Simulation summary

compound & symmetry & system & functional & incompressibility [GPa] & experiment \\
\hline
ordered Cd0.25Zn0.75O & R3m & - & PBEsol & 130 & - \\
SrFe2PbO6 & P4/mmm & - & PET-OMat-S (machine-learned potential) & 128 & - \\
HfCu & R-3m & - & PET-OMAD-S (machine-learned potential) & 106 & - \\
Th2PO2I & P4mm & - & MACE-MPA-0 (machine-learned potential) & 33 & - \\
B2 W0.5Mo0.5 & - & - & EAM (force field) & 295 & - \\
Co2FeMg & P4/mmm & - & MACE-MPA-0 (machine-learned potential) & 128 & - \\
ordered Cd0.8Mg0.2Te & Imm2 & - & MACE-MPA-0 (machine-learned potential) & 33 & - \\
ZrSiC2 & P-6m2 & - & LDA & 158 & - \\
ordered Hf0.5Zr0.5N & P4/mmm & - & revPBE & 242 & - \\
LiInTa2N4 & I-4m2 & - & PET-MAD-S 1.6 (machine-learned potential) & 241 & - \\
In2AlN3 & I-4m2 & - & r2SCAN & 161 & - \\
In2VCS & P-6m2 & - & PET-OMat-S (machine-learned potential) & 75 & - \\
AgAl & R-3m & - & LDA & 119 & - \\
Al3P2As & Cc & - & PBEsol & 82 & - \\
CdTaVO6 & P-1 & P-1 ordering, 67% unlike pairs & PET-MAD-S 1.6+D3(BJ) (machine-learned potential) & 114 & - \\
NaCl-type InSe & - & - & PET-MAD-S 1.6 (machine-learned potential) & 52 & bulk modulus 51.2 GPa (rock-salt, high-pressure phase, equation of state extrapolated to zero pressure, powder XRD) \\
KBiRu2O6 & P4/mmm & - & MACE-MPA-0 (machine-learned potential) & 160 & - \\
ScAlO3 & R3c & - & PBEsol & 189 & ScAlO3 (GdFeO3-type perovskite, Pnma): bulk modulus 218 GPa (isothermal, from high-pressure compression) \\
L12 FePd3 & - & - & PBE & 169 & bulk modulus 183 GPa (atomically ordered cubic (Cu3Au type), high-pressure powder neutron diffraction) \\
ordered Ta0.5Nb0.5C & P-6m2 & - & SevenNet-0 (machine-learned potential) & 239 & - \\
fcc Ir & Fm-3m & - & AM05 & 395 & bulk modulus 355 GPa (fcc, 300 K) \\
InGaAlAs3 & P3m1 & at the lattice parameters of InGaAlSb3 & PBE & 15 & - \\
SnSi3 & P-4m2 & on the lattice of GeSi3 & MACE-MPA-0 (machine-learned potential) & 127 & - \\
Ge2SSe & P4/mmm & - & LDA & 72 & - \\